DFT results

When hexagonal tungsten molybdenum sulfide WMoS4 (space group P-6m2) is calculated with rev-vdW-DF2, the average volume per atom is 17.9 Å³ per atom.
When monoclinic SnSi3O8 (space group C2) is calculated with DFT (PBEsol), the average volume per atom is 15.6 Å³ per atom.
We ran GFN1-xTB (tight binding) on GeSi5 (space group P3m1) (at 3 GPa) and found that its average volume per atom is 21.6 Å³ per atom.
We ran r2SCAN meta-GGA on CuInSe2 (space group P-4m2) and found that its average volume per atom is 24.6 Å³ per atom. In the lab, CuInSe2 (I-42d) shows a volume of 24.30 Å³/atom (293 K, diffraction).
We ran DFT (PBEsol) on monoclinic Fe3CoNi3 intermetallic (space group Cm) and found that its average volume per atom is 10.7 Å³ per atom.
When orthorhombic strontium palladium gold germanide Sr2PdAu3Ge4 (space group C222) is calculated with r2SCAN meta-GGA, the average volume per atom is 21.0 Å³ per atom.
When InAlSb2 (space group F-43m) is calculated with DFT (PBEsol), the average volume per atom is 31.8 Å³ per atom.
When half-Heusler FeTaSb (space group F-43m) is calculated with DFT (PBEsol), the average volume per atom is 17.0 Å³ per atom.
We ran PW91 on tetragonal B2NP (space group P-4m2) and found that its average volume per atom is 8.9 Å³ per atom.
When hexagonal molybdenum nitride MoN (space group P63/mmc) (biaxially strained by -1.6% in the (0001) plane) is calculated with DFT (PBE), the average volume per atom is 9.8 Å³ per atom. When unstrained MoN (P63mc) is measured, the volume is 10.01 Å³/atom (diffraction).
When hexagonal close-packed Mg (biaxially strained by -1.5% in the (10-10) plane) is calculated with MEAM (force field), the average volume per atom is 22.7 Å³ per atom. In the lab, unstrained Mg (P63/mmc) shows a volume of 23.24 Å³/atom (diffraction).
We ran DFT (PBEsol) on C15 Al2Y and found that its average volume per atom is 19.8 Å³ per atom.
We ran DFT-LDA on TaMoS3Se (space group P3m1) and found that its average volume per atom is 18.2 Å³ per atom.
When Sn4S7Se (space group Cm) (+1% uniaxial strain along [001]) is calculated with PBE+D3(BJ), the average volume per atom is 23.0 Å³ per atom.
When cubic gold sulfide Au2S (space group Pn-3m) (under 1.5 GPa pressure) is calculated with SevenNet-0+D3(BJ) (machine-learned potential), the average volume per atom is 23.8 Å³ per atom. In experiments on Au2S (Pn-3m) at ambient pressure, the volume is 21.09 Å³/atom (diffraction).
We ran SevenNet-0 (machine-learned potential) on tetragonal niobium silicide Nb3Si (space group I-4) (biaxially strained by -0.75% in the (001) plane) and found that its average volume per atom is 17.1 Å³ per atom. In the lab, unstrained Nb3Si (Pm-3m) shows a volume of 18.79 Å³/atom (diffraction).
We ran DFT-LDA on rhombohedral FePdNi2 intermetallic (space group R3m) and found that its average volume per atom is 11.4 Å³ per atom.
We ran PET-OMat-S+D3(BJ) (machine-learned potential) on monoclinic SiO2 (space group C2) and found that its average volume per atom is 17.2 Å³ per atom. As measured, SiO2 (P3221) has a volume of 12.56 Å³/atom (298 K, diffraction).
We ran TPSS on zinc blende AlN and found that its average volume per atom is 10.6 Å³ per atom. Experimentally, AlN (P63mc) has a volume of 10.43 Å³/atom (diffraction).
When rhombohedral AlInPSb (space group R3m) (biaxially strained by -1% in the (0001) plane) is calculated with CHGNet 0.3.0 (machine-learned potential) (remark: doubtful: it relaxed to a cell whose proportions differ from the given one's by over 8%), the average volume per atom is 26.2 Å³ per atom.
We ran r2SCAN meta-GGA on hexagonal LiO (space group P63/mmc) (biaxially strained by +0.75% in the (0001) plane) and found that its average volume per atom is 8.3 Å³ per atom. Experiment gives unstrained LiO (P63/mmc) a volume of 8.47 Å³/atom (diffraction).
When the cadmium telluride CdTe (+0.5% uniaxial deformation along [001]) is calculated with PET-OMAD-S (machine-learned potential), the average volume per atom is 34.3 Å³ per atom. In experiments on unstrained CdTe (F-43m), the volume is 34.01 Å³/atom (diffraction).
We ran DFT-LDA on orthorhombic zirconium tungsten carbide ZrWC2 (space group Pmm2) (-3% uniaxial deformation along [001]) and found that its average volume per atom is 11.3 Å³ per atom.
When trigonal Nb2S3Se (space group P3m1) is calculated with GFN1-xTB (tight binding), the average volume per atom is 16.5 Å³ per atom.
We ran PBE+U on Ni3Fe2GeO8 (space group P63mc) and found that its average volume per atom is 10.5 Å³ per atom.
When orthorhombic sodium copper bromide NaCu2Br3 (space group Cmcm) is calculated with DFT (PBEsol), the average volume per atom is 25.1 Å³ per atom.
When cubic SrHfO3 (space group Pm-3m) (at 9 GPa) is calculated with DFT (PBE), the average volume per atom is 13.5 Å³ per atom.
We ran r2SCAN meta-GGA on monoclinic Pb6SeTe5 (space group P2/m) and found that its average volume per atom is 34.0 Å³ per atom.
We ran DFT-LDA on rhombohedral Al2PBi (space group R-3m) and found that its average volume per atom is 20.0 Å³ per atom.
We ran PET-MAD-S 1.6 (machine-learned potential) on CsRbScTlCl6 (space group F-43m) and found that its average volume per atom is 33.5 Å³ per atom.
When tetragonal NbWAl6 intermetallic (space group P4/mmm) (under 4 GPa pressure) is calculated with DFT (PBEsol), the average volume per atom is 14.9 Å³ per atom.
When GdPtHgCd (space group F-43m) is calculated with DFT (PBE), the average volume per atom is 21.8 Å³ per atom.